At the AM05 level, CoNi$_{3}$Al$_{4}$ in Im$\bar{3}$m (+1% (001) biaxial strain) shows a net magnetic moment μ of 0.07 Bohr magnetons per atom.
According to DFT (r2SCAN), TaMo in Cmmm has a V/N of 16.7 Å^3/atom.
At the r2SCAN+SOC level, In$_{4}$PN$_{3}$ in P$\bar{4}$3m shows an arithmetic mean of the Voigt and Reuss shear moduli of 44.93 GPa, a Hill Young's modulus E$_{H}$ of 119.1 GPa, a single-crystal elastic constant C11 of 150.4 GPa, a single-crystal elastic constant C12 of 95.16 GPa, a single-crystal elastic constant C44 of 62.28 GPa and a Poisson's ratio (Voigt–Reuss–Hill average) of 0.325.
At the DFT-PBEsol level, gamma′-Ni$_{3}$Al shows an a of 3.519 Å, a calculated density of 7.739 g/cm^3 and a mean NN distance of 2.488 Å. When it is measured, a = 3.56 Å (L12, no ternary addition) and the density is 7.5 g/cm³.
At the hybrid DFT (HSE06) level, Ge5Si3 in P3m1 (-3.6% uniaxial strain along [0001], other dimensions held) (remark: doubtful: the step to a band edge, which was taken from another method's bands, may not hold here) shows a calculated bandgap energy of 0.53 eV.
According to DFT-PBE, CoPtCu$_{2}$ in P2/m has a calculated density of 12.31 g/cm^3, a mean NN distance of 2.605 Å, an a of 4.477 Å, a b of 2.666 Å, a c-axis lattice parameter of 4.548 Å and a cell angle beta (conventional cell) of 108.7 °.
At the DFT (LDA) level, A15 Nb$_{3}$Si in Pm$\bar{3}$n shows a calculated bandgap energy of 0.00 eV. Experiment gives it a band gap of 0 eV (A15, a metal, no gap).
According to AM05, CoNiGe$_{2}$ in Pmc2$_{1}$ (uniaxial strain ∥ [010]: +1%) has a mean density of states in a window of roughly ±0.2 eV centred on E$_{F}$ of 0.340 states/eV per atom.
According to r2SCAN+rVV10, Sn2BiTaO6 in Pmm2 has a calculated direct band gap of 1.953 eV.
According to DFT-PBEsol, FePt$_{2}$Ni in P4/mmm has a V/N of 13.2 Å^3/atom.
At the DFT-PBE level, AgPb3 in I4/mmm (+1.5% biaxial strain in the (100) plane) shows a V/N of 28.8 Å^3/atom.
According to HSE03, HgMnTe$_{2}$ in Pmmm has a net magnetic moment μ of 0.00 Bohr magnetons per atom.
According to DFT-PBE, a two-dimensional (2D) nanosheet of WHfS$_{3}$Se has a mean density of states in a window of roughly ±0.2 eV centred on E$_{F}$ of 0.539 states/eV per atom.
According to DFT-PBEsol, NaMg4LaBi4 in P2/m has a V/N of 30.1 Å^3/atom.
According to DFT (LDA), TiTa$_{2}$NbN$_{4}$ in R3m (pressure: 4 GPa) has a calculated bandgap energy of 0.00 eV.
According to DFT (LDA), alabandite (MnS) (remark: not the ground state; doubtful) has an arithmetic mean of the Voigt and Reuss shear moduli of 60.40 GPa, a Hill Young's modulus E$_{H}$ of 144.5 GPa, a single-crystal elastic constant C11 of 228.7 GPa, a single-crystal elastic constant C12 of 4.42 GPa, a single-crystal elastic constant C44 of 38.88 GPa and a Poisson's ratio (Voigt–Reuss–Hill average) of 0.196. When it is measured, the C11 is 143 GPa (NaCl structure), the C12 is 74 GPa (NaCl structure) and the C44 is 52 GPa (NaCl structure).
According to HSE06@PBE, WMoO$_{6}$ in P4/n (uniaxial strain ∥ [100]: -2.25%) has a calculated direct band gap of 2.468 eV.
According to DFT-PBEsol, Mg$_{2}$SSe in P$\bar{4}$m2 (under biaxial strain of +2% in the (001) plane, other dimensions fixed) has a strain energy E$_{s}$ of 6.489 meV per atom and an avg. in-plane stress (+ = tension) of 2.056 GPa.
At the SevenNet-l3i5 (machine-learned potential) level, rock-salt ScN in Fm$\bar{3}$m shows a V/N of 11.5 Å^3/atom. In experiments on it, the volume is 11.46 Å³/atom (diffraction).
According to HSE06@PBE, LiBiI4 in Imma (-1% biaxial strain in the (001) plane) has a calculated bandgap energy of 2.40 eV.
At the DFT-PBEsol level, K$_{2}$La$_{2}$SiC$_{3}$O$_{12}$ in Pm (+1.5% (001) biaxial strain) shows a strain energy E$_{s}$ of 0.698 meV per atom and an avg. in-plane stress (+ = tension) of 0.604 GPa.
At the DFT (LDA) level, TiSiC$_{2}$ in P6$_{3}$mc (-1.5% (0001) biaxial strain) shows a directionally averaged hole effective mass (harmonic mean) of 0.410 m_e.
At the DFT-PBE level, HfCo$_{2}$Cu in P3m1 shows a calculated bandgap energy of 0.00 eV.
At the revPBE+D3(BJ) level, GeO2 in Ima2 shows a calculated direct band gap of 3.775 eV. Experiment gives GeO2 (rutile, P42/mnm) a band gap of 4.68 eV.
At the DFT-PBEsol level, Ca$_{3}$AlN$_{3}$ in P4/mmm shows a V/N of 15.8 Å^3/atom.
At the GFN1-xTB (tight binding) level, γ-CuBr in F-43m (+3% biaxial strain in the (001) plane) shows a V/N of 24.8 Å^3/atom. Measurements on unstrained CuBr (F-43m) find a volume of 23.09 Å³/atom (diffraction).
At the DFT-PBEsol level, beta-TaNO shows a V/N of 10.5 Å^3/atom. When it is measured, the volume is 10.76 Å³/atom (diffraction).
According to DFT-PBE, ZrTa$_{2}$WC$_{4}$ in Cmmm (+2% (010) biaxial strain) has a distance from C to its farthest first-shell neighbor of 2.345 Å and a relative change in the (010) interplanar spacing of -0.597 %.
At the PBE+U level, CuCr$_{2}$Mn$_{2}$O$_{8}$ in Cmce shows an E$_{form}$ of -1.73 eV per atom.
According to BLYP, Mg$_{3}$CdO$_{4}$ in Pm$\bar{3}$m (+1% (001) biaxial strain) (remark: doubtful) has a directionally averaged hole effective mass (harmonic mean) of 0.671 m_e.
At the PET-MAD-S 1.6+D3(BJ) (machine-learned potential) level, HgZnTe$_{2}$ in P$\bar{4}$m2 shows a V/N of 31.2 Å^3/atom.
According to DFT-PBEsol, La$_{2}$ScYO$_{6}$ in P4/mmm has a calculated density of 5.883 g/cm^3, a mean NN distance of 2.212 Å, an a of 4.162 Å, a c-axis lattice parameter of 8.273 Å and a mean bond length between the Y site and its 6 nearest neighbours of 2.105 Å.